NiAs-type palladium monoantimonide; DFT-PBE; V/N 21.6 A^3/atom; vs measured: volume = 20.10 Å³/atom (diffraction)
WAl12 (Im-3), (001) surface, 7.6 Å film; DFT-PBEsol (remark: doubtful: it includes the strain energy of another functional's geometry); surface energy 1.39 J m-2
MoSTe, sheet; DFT-r2SCAN (remark: doubtful); electron affinity (EA) 4.80 eV
Ga₃P₃H₂ (R3m, no. 160), substitutional As on the P site (site 3 of 3), 1 of 12 replaced; HSE06@PBE; calculated widest band gap in the vicinity of the Fermi level 2.199 eV; calculated energy separation between the highest filled and lowest empty states 2.199 eV
BaPb3 (Pm-3m); DFT-PBE; D(E) averaged from about 0.4 eV below to about 0.4 eV above E_F 0.469 states/eV per atom
zinc telluride, (1 1 0) surface, 8.7 Å thick; DFT-PBE; surface energy 0.24 J m-2; vs measured: surface energy = 0.56 J/m² ((110) face, fracture energy, fracture experiments)
YSc₂In₂N₅ (I4mm, no. 107), (1 1 0) surface, 4.7 Å thick; DFT-PBE; calculated band gap E_g 0.19 eV
WC-type chromium monocarbide (P6̄m2, no. 187), (112̄0) surface, 6.7 Å thick; DFT-PBEsol (remark: doubtful); surface energy 3.92 J m-2
chalcopyrite zinc germanium diarsenide, (1 1 0) surface, 10.2 Å thick; DFT-PBE; E_vac − E_VBM 4.96 eV
ditantalum pentoxide (Cmmm, no. 65), (0 1 0) surface, 19.5 Å thick; DFT-r2SCAN; surface energy 0.79 J m-2
ordered Ga₀.₅Al₀.₅N (P3m1, no. 156), neutral Al vacancy (site 3 of 3), 48-atom cell, chemical potentials of the pure elements; MACE-MPA-0 (machine-learned potential); E_form 8.51 eV
MoSeTe (P3̄m1, no. 164), two-dimensional crystal, N = 2 layers; PBE+D3(BJ); electron affinity (EA) 3.54 eV
PbSi4Ge5 (Cm); DFT-PBEsol; D(E) averaged from about 0.4 eV below to about 0.4 eV above E_F 0.137 states/eV per atom
HfWO₄ (P2₁/c, no. 14), (0 0 1) surface, 10.2 Å thick; PET-OMat-S (machine-learned potential); surface energy 1.45 J m-2
CuAl2-type Ta₂Ni (I4/mcm, no. 140), (1 0 1) surface, 7.7 Å thick; DFT-PBE; WF 4.29 eV
Hf3SnO8 (P-43m), neutral O interstitial, 24-atom cell; DFT-PBE; largest displacement magnitude among host-lattice atoms 1.124 Å